Computed values

## ScNiMg in P-62m
PBEsol results
intrinsic resistivity at 300 K: 83.0 μΩ·cm

## Rb2PbZn2S4 in C2/m
PBEsol results
harmonic mean of the directional hole effective masses: 1.113 m_e
Hill-averaged shear modulus GH: 17.60 GPa
aggregate Young's modulus Y (VRH): 44.24 GPa
max. Γ phonon freq. (computed cell): 319.5 cm⁻¹
Poisson's ratio (Hill): 0.257
longitudinal sound speed in the polycrystalline material: 3.410 km/s

## CaCu4In in F-43m, +1.5% uniaxial strain along [001]
WC results
mean density of states in a window of roughly ±0.2 eV centred on EF: 0.484 states/eV per atom

## Cs2NaCdF6 in Fm-3m, +2.4% biaxial strain in the (001) plane
PBEsol results
remark: without LO-TO splitting
highest optical phonon frequency at Γ: 407 cm⁻¹

## ZrIrGe in P-6m2
rSCAN results
cell volume per atom: 16.7 Å3/atom

## La2InGa in Fm-3m
PBEsol results
formation energy per atom: -0.52 eV/atom

## WTiSe3Te in P3m1, -1.5% biaxial strain in the (0001) plane
HSE06+D3(BJ) results
theoretical Eg: 0.00 eV

## Cd2SnPbBi4 in I-4
HSE06 results
mean density of states in a window of roughly ±0.4 eV centred on EF: 0.117 states/eV per atom
excess enthalpy over a mechanical mixture of I-42d CdSnBi2 and I-42d CdPbBi2: -0.234 meV/atom

## Zr2Cd in I4/mmm
SG4 results
cell volume per atom: 21.5 Å3/atom

## Ag2CdGeSe3Te in Cm, +0.8% biaxial strain in the (010) plane
PBEsol results
remark: without LO-TO splitting
highest optical phonon frequency at Γ: 252 cm⁻¹

## LiBaSH in P4/nmm
LDA results
remark: without LO-TO splitting
highest optical phonon frequency at Γ: 694 cm⁻¹

## ScRu2GeP in I4mm
PET-MAD-S 1.6 (machine-learned potential) results
formation energy per atom: -0.85 eV/atom

## MgCd2ZnSe4 in P3m1
PET-MAD-S 1.6 (machine-learned potential) results
elastic constant C44: 15.74 GPa
Poisson's ratio (Hill): 0.337
longitudinal sound speed in the polycrystalline material: 3.899 km/s
polycrystalline transverse sound velocity: 1.934 km/s
ΘD (elastic): 216.3 K

## CsLiCu2Br4 in I222, -1% uniaxial strain along [100]
PBEsol results
remark: without LO-TO splitting
highest optical phonon frequency at Γ: 313 cm⁻¹

## 1T-tin diselenide, +0.75% uniaxial strain along [1-100]
QSGW results
theoretical lowest direct bandgap: 2.056 eV
expt.: unstrained SnSe2 (CdI2 type, P-3m1): smallest direct gap = 1.97 eV (single crystal, 77 K, allowed direct transitions, optical absorption edge)

## InGa5Sb6 in R3, +2% biaxial strain in the (0001) plane
r2SCAN results
strain energy per atom: 8.740 meV/atom
mean in-plane normal stress in the tension-positive convention: 2.206 GPa

## CaMgZnAl in F-43m, at 4.5 GPa
LAK results
cell volume per atom: 19.8 Å3/atom

## Ca2CdS3 in Immm
r2SCAN results
mass density: 3.395 g cm⁻³
average nearest-neighbor distance: 2.589 Å
a-axis length: 3.791 Å
b-axis length: 4.826 Å
lattice parameter c: 15.44 Å
mean S-site bond distance (CN = 2): 2.589 Å

## Sr2AsI in R-3m, +3% uniaxial strain along [1-100], other dimensions held
r2SCAN results
strain energy per atom: 5.849 meV/atom
axial stress under uniaxial loading (tensile positive): 1.689 GPa

## Mg3Y2Sc in P4/mmm
LDA results
formation energy per atom: -0.07 eV/atom

## Au6LiAg in Cmmm
optB88-vdW results
remark: doubtful: it includes the strain energy of another functional's geometry
formation energy per atom: -0.21 eV/atom

## omega-niobium in P6/mmm, +1.5% uniaxial strain along [1-100]
PET-OMAD-S (machine-learned potential) results
frequency of the lowest Γ-point optical mode (negative values denote imaginary frequencies): -179.1 cm⁻¹

## NaCuInGaTe4 in I-4
r²SCAN+rVV10+SOC results
me*: 0.10 m_e

## MgCd3O4 in P-43m
GAM results
frequency of the lowest Γ-point optical mode (negative values denote imaginary frequencies): 90.51 cm⁻¹

## NbHf2SiC4 in P3m1
PBEsol results
cell volume per atom: 13.8 Å3/atom

## LaSeS in Cm
PBEsol results
Hill-averaged shear modulus GH: 21.38 GPa
aggregate Young's modulus Y (VRH): 56.12 GPa
max. Γ phonon freq. (computed cell): 391.6 cm⁻¹
excess enthalpy over a mechanical mixture of Immm LaSe2 and Immm LaS2: 15.26 meV/atom
Poisson's ratio (Hill): 0.312
longitudinal sound speed in the polycrystalline material: 3.901 km/s

## Hg4Se3Te in R3m, -2.4% biaxial strain in the (11-20) plane
PBEsol results
cell volume per atom: 29.5 Å3/atom

## hafnon (hafnium silicate), +3% biaxial strain in the (001) plane
r2SCAN results
cell volume per atom: 11.2 Å3/atom
expt.: unstrained HfSiO4 (I41/amd): volume = 10.73 Å³/atom (diffraction)

## Ba2SrInO in P4/mmm
MACE-MPA-0 (machine-learned potential) results
K0: 34 GPa

## CdAu2F8 in C2/m
optB88-vdW results
frequency of the lowest Γ-point optical mode (negative values denote imaginary frequencies): -35.69 cm⁻¹

## BaMg2PAs in P3m1
PET-OMat-S (machine-learned potential) results
average lattice thermal conductivity at 300 K: 4.103 W/(m·K)
in-plane (⊥ c) lattice thermal conductivity at 300 K: 4.514 W/(m·K)
κL along the c axis at 300 K: 3.282 W/(m·K)
κl,avg (300 K, no isotope scattering): 4.153 W/(m·K)

## CaTiN2 in I-42d
r2SCAN results
low-frequency dielectric constant: 16.5